W4Rh (space group I4/m) (on the lattice of W4Ag) was studied in MS-PBEl, where its calculated energy band gap equals 0.00 eV. Within EAM (force field), MoAu₄ (space group R3̄m) (remark: without LO-TO splitting) is found to have a highest optical phonon frequency at Γ of 156 cm^-1. Sn₂SSe₂Te (space group P3m1) was studied in r2SCAN+rVV10, where its min. optical phonon freq. at Γ (imag. as negative) equals 21.97 cm^-1. SrCaSe₄ (space group P2/c) was studied in PBEsol, where its mh* (harmonic average over directions) equals 0.482 m0. Zn₄PbGeO₈ (space group F4̄3m) was studied in r²SCAN, where its calculated minimum direct band gap equals 0.752 eV. Within PET-OMAD-S (machine-learned potential), SnGe5C2 (space group Cmm2) is found to have an enthalpy of formation of 0.53 eV atom⁻¹. BaMg2Cu2 (space group I4/mmm) (on the lattice of CaMg2Cu2) was studied in HSE06, where its DOS near EF (about ±0.2 eV) equals 0.449 states/eV per atom. CaPdO₃ (space group R3̄) was studied in PBEsol, where its enthalpy of formation equals -1.57 eV atom⁻¹. Within PBEsol, Y₄Sn₂N (space group I4/mmm) is found to have a calculated energy band gap of 0.00 eV. Within r²SCAN, Pb₂Sn₂S₃Te (space group Cm) is found to have a conduction-band effective mass of 0.15 m0. Within r²SCAN, barium aluminum tantalate (Ba₂AlTaO₆) (space group Fm3̄m) is found to have a conduction-band effective mass of 0.93 m0. Within LDA, HgCd₄SeTe₄ (space group R3m) (-0.75% biaxial strain in the (0001) plane) is found to have an E_strain of 0.920 meV atom⁻¹ and a ⟨σ∥⟩ (tension positive) of -0.610 GPa. Within PET-OMat-S (machine-learned potential), AuLiIn2O4 (space group P-6m2) (at 4 GPa) is found to have a min. optical phonon freq. at Γ (imag. as negative) of -163.7 cm^-1. boron nitride (BN) (space group Fmm2) (-1% biaxial strain in the (010) plane) was studied in rev-vdW-DF2, where its volume equals 8.8 Å3/atom. As measured, unstrained BN (F-43m) has a volume of 5.91 Å³/atom (diffraction). Ba₃In₂O₆ (space group I4/mmm) (+4.5% shear strain between [110] and [001]) was studied in BEEF-vdW, where its E_strain equals 4.271 meV atom⁻¹ and its shear stress equals 1.675 GPa. Within HSE06, Mg₂NH (space group R3̄m) (remark: without LO-TO splitting) is found to have a highest optical phonon frequency at Γ of 850 cm^-1.